Ga2Zn3CdAg2S8 (space group P1, No. 1), under uniaxial strain of -1.5% in the [010] direction by PBEsol → volume 20.6 Å³ per atom
VWTa2S8 (space group Imm2, No. 44), under 1 GPa pressure by r2SCAN+D3(BJ) → volume 18.2 Å³ per atom
Cd6Cs3Rb3AsP5 (space group P31m, No. 157) by PET-OMAD-S (machine-learned potential) → volume 31.0 Å³ per atom
CdSiAsP (space group I2_12_12_1, No. 24) by BEEF-vdW → volume 23.4 Å³ per atom
CsMg2I5 (space group C2) by HSE12+SOC → volume 48.2 Å³ per atom
NbV4CN4 (space group R3m, No. 160) by r2SCAN → volume 9.2 Å³ per atom
MoWMg2N4 (space group P-6m2, No. 187) by r2SCAN → volume 9.7 Å³ per atom
CoB (space group Pnma), +1.5% biaxial strain in the (100) plane by PET-MAD-S 1.6 (machine-learned potential) → volume 7.7 Å³ per atom [measured: unstrained CoB (Pnma): volume 7.86 Å³/atom (diffraction)]
sodium phosphide (space group Pm-3m, No. 221) by PBEsol → volume 40.7 Å³ per atom [measured: Na3P (P63/mmc): volume 23.32 Å³/atom (165 K, diffraction)]
VMg2PN4 (space group Fmm2, No. 42) by PBEsol → volume 11.0 Å³ per atom
Sn4Au5AgSb4 (space group P-1, No. 2), under 4 GPa pressure by r2SCAN → volume 23.3 Å³ per atom
CaInZnSi2 (space group I-4m2) by LDA → volume 19.9 Å³ per atom